First-principles data

We ran PBEsol on Mg3As2 in Pn-3m (+1.6% isotropic strain within the (001) plane) and found that its cell volume per atom is 23.9 Å3/atom. Experimentally, unstrained Mg3As2 (Pn-3m) has a volume of 22.70 Å³/atom (diffraction). When Ag3CuCo2Sn2 in Amm2 (+3% [100] uniaxial strain) is calculated with CHGNet 0.3.0 (machine-learned potential), the cell volume per atom is 16.8 Å3/atom. We ran PBE on ordered Mg0.5Zn0.5S0.5Se0.5 in P3m1 and found that its cell volume per atom is 23.4 Å3/atom. When w-BN in P63mc (-3% biaxial strain in the (0001) plane) is calculated with non-SCC DFTB (tight binding), the cell volume per atom is 6.0 Å3/atom. Measurements on unstrained BN (F-43m) find a volume of 5.91 Å³/atom (diffraction). When ScHfCo4 in F-43m is calculated with PBEsol, the cell volume per atom is 12.8 Å3/atom. We ran PBEsol on Al2NP in R3m (+2% biaxial strain in the (11-20) plane) and found that its cell volume per atom is 15.3 Å3/atom. We ran PBEsol on ordered Si1.5Ge0.5C in Imm2 (+0.8% [100] uniaxial strain) and found that its cell volume per atom is 13.1 Å3/atom. When TiSn3Se8 in P2/m (+0.75% isotropic strain within the (100) plane) is calculated with r²SCAN+D3(BJ), the cell volume per atom is 25.6 Å3/atom. We ran PBE+D3(BJ) on Bi2Te3 in R-3m (+2% biaxial strain in the (0001) plane) and found that its cell volume per atom is 34.0 Å3/atom. Measurements on unstrained Bi2Te3 (R-3m) find a volume of 33.87 Å³/atom (diffraction). We ran MACE-MPA-0 (machine-learned potential) on CuCrS2 in R-3m (-3% [0001] uniaxial strain) and found that its cell volume per atom is 18.6 Å3/atom. As measured, unstrained CuCrS2 (R3m) has a volume of 16.35 Å³/atom (300 K, diffraction). We ran MACE-MPA-0 (machine-learned potential) on ZrOSe in F-43m and found that its cell volume per atom is 18.4 Å3/atom. When TiTaW2N4 in P2/m (at a pressure of 2.5 GPa) is calculated with PET-OMat-S (machine-learned potential) (remark: doubtful: it relaxed to a cell whose proportions differ from the given one's by over 8%), the cell volume per atom is 10.2 Å3/atom. We ran r²SCAN+D3(BJ) on YAl4N5 in C2/m and found that its cell volume per atom is 9.7 Å3/atom. When RhGe in Pm-3m is calculated with SCAN, the cell volume per atom is 14.0 Å3/atom. Experimentally, RhGe (Pnma) has a volume of 15.01 Å³/atom (diffraction). When Si2GeN4 in P2_1/m (-2% [010] uniaxial strain) is calculated with GFN1-xTB (tight binding), the cell volume per atom is 11.7 Å3/atom. We ran SCAN on LuNbO4 in P-4m2 and found that its cell volume per atom is 11.1 Å3/atom. We ran rev-vdW-DF2 on cubic double perovskite Ba2CdOsO6 and found that its cell volume per atom is 14.6 Å3/atom. When ordered Hf0.5Ti0.5NbCN in P3m1 (-1% [11-20] uniaxial strain) is calculated with AM05, the cell volume per atom is 10.7 Å3/atom. We ran PBEsol on LaB12Si in P4/mmm and found that its cell volume per atom is 10.0 Å3/atom. We ran r2SCAN on LuN in Fm-3m and found that its cell volume per atom is 13.4 Å3/atom. As measured, LuN (Fm-3m) has a volume of 13.53 Å³/atom (diffraction). We ran PET-OMAD-S (machine-learned potential) on Ru2IrAg in Pmm2 (+1% isotropic strain within the (001) plane) and found that its cell volume per atom is 14.4 Å3/atom. We ran PBEsol on ordered Ge0.75Si0.25 in Cm and found that its cell volume per atom is 22.2 Å3/atom. We ran WC on ordered Sn0.5Ge0.5Se0.75Te0.25 in P4/mmm (at a pressure of 2 GPa) and found that its cell volume per atom is 24.4 Å3/atom. We ran PBE+D3 on ordered In0.5Ga0.5P0.25Sb0.75 in Amm2 and found that its cell volume per atom is 29.8 Å3/atom. When CaSnTi2O6 in P4mm is calculated with PBEsol, the cell volume per atom is 12.3 Å3/atom. We ran PBEsol on HfSi5C6 in P3m1 and found that its cell volume per atom is 11.2 Å3/atom. We ran PBE on Sc2Co12P7 in P-6 and found that its cell volume per atom is 11.5 Å3/atom. We ran PET-OMat-S (machine-learned potential) on ordered Si0.5Ge0.5 in P6_3/mmc (remark: doubtful: it relaxed to a cell whose proportions differ from the given one's by over 8%) and found that its cell volume per atom is 18.4 Å3/atom. We ran rigid-ion Morse (force field) on TiSi2O6 in C2 and found that its cell volume per atom is 14.4 Å3/atom. When ordered Hf0.25Zr0.5Ti0.25Si in Pm (+2.4% isotropic strain within the (100) plane) is calculated with PBEsol, the cell volume per atom is 17.1 Å3/atom. When ordered K1.5Na1.5Au3As2 in Cm is calculated with PBEsol, the cell volume per atom is 25.0 Å3/atom. When LiReSbBi in I4/mmm is calculated with PW91, the cell volume per atom is 22.6 Å3/atom.